Compound	Symmetry	Case	Method	Theoretical electronic band gap [eV]	experimental value
tetragonal Tl2HgGeTe4	I-42m	(100) slab, 12.5 Å film	HSE06	1.13	-
Rb3Na2AuSb2	R-3m	(11-20) surface, 11.5 Å film	HSE06	0.88	-
UB2	P6/mmm	(10-11) surface, 11.0 Å film	HISS	0.00	bulk UB2 (P6/mmm): band gap = 0 eV (a metal, no gap)
monoclinic KLaHfZrO6	Cm	-	HSE06	5.26	-
tetragonal K4AgCl5	I4	(110) slab, 13.5 Å film	HLE17	4.78	-
trigonal BaCaZn2Sn2	P-3m1	(11-20) slab, 4.7 Å film	optPBE-vdW	0.00	-
monoclinic SrCa4Ag2	P21/m	(100) slab, 7.7 Å film	r2SCAN+SOC	0.00	-
hexagonal TiCu2	P63/mmc	(10-10) slab, 4.2 Å film	HSE06	0.00	-
hexagonal Sc3Pd2In3	P-62m	(10-10) slab, 19.2 Å film	HSE06	0.00	-
monoclinic Ge5S2Se2Te	Cm	(010) slab, 3.9 Å film	HSE06	1.48	-
orthorhombic CoNi	Pnma	(100) slab, 8.5 Å film	rev-vdW-DF2	0.00	-
rhombohedral ScPt2Zn2Ga2	R-3m	-	HSE06	0.00	-